First-principles data

When GdCrB4 [#55] is calculated with r2SCAN, the largest spin moment within a sphere is 6.95 μB and the best other order less best altermagnet is -129 meV per magnetic atom. We ran r2SCAN on La3FeSn3 [#12] and found that its largest spin moment within a sphere is 2.99 μB. We ran r2SCAN on CrCmS3 [Pnma] and found that its largest spin moment within a sphere is 6.75 μB and its best other order less best altermagnet is -0.9 meV per magnetic atom. In the lab, BaYMn2O5 (P4/nmm) shows an ordered moment of 3.91 μB (for Mn, powder neutron diffraction). We ran r²SCAN+U on BaYMn2O5 [#129] and found that its largest spin moment within a sphere is 3.88 μB.